Calculated properties

ilmenite FeTiO₃ / HSE06 / isotropic shear modulus 67.1 GPa / isotropic Young's modulus 180 GPa / isotropic Poisson's ratio 0.339 / elastic constant C11 322 GPa / elastic constant C12 169 GPa / elastic constant C13 117 GPa
zinc-blende BeTe, single point on the r2SCAN geometry / PBE0 / calculated band gap 3.35 eV; vs experiment: band gap = 2.8 eV (zinc blende, 300 K, indirect, optical reflection)
Nb4AlC3 [P63/mmc] / vdW-DF2 / formation energy -0.46 eV/atom
rock-salt NaI / revPBE+D3 / volume 31.9 Å³/atom; vs experiment: volume = 33.90 Å³/atom (diffraction)
Fe7C3 [Pnma] / r2SCAN0 (remark: it relaxed far from the starting structure) / volume 10.4 Å³/atom; vs experiment: volume = 9.31 Å³/atom (diffraction)
eitelite Na₂Mg(CO₃)₂ / PBE, Reuss's bound, as under hydrostatic pressure / bulk modulus 58 GPa; vs experiment: bulk modulus = 71.1 GPa (single crystal, synchrotron single-crystal XRD in a diamond-anvil cell to 13.7 GPa)
LiSrAlF₆ (LiSAF) / vdW-DF2 / lattice constant a 5.172 Å / lattice constant c 10.414 Å; vs experiment: a = 5.07, c = 10.19 Å (single crystal)
cubic HgIn₂S₄ [Fd-3m] / revPBE+D3 / formation energy -0.54 eV/atom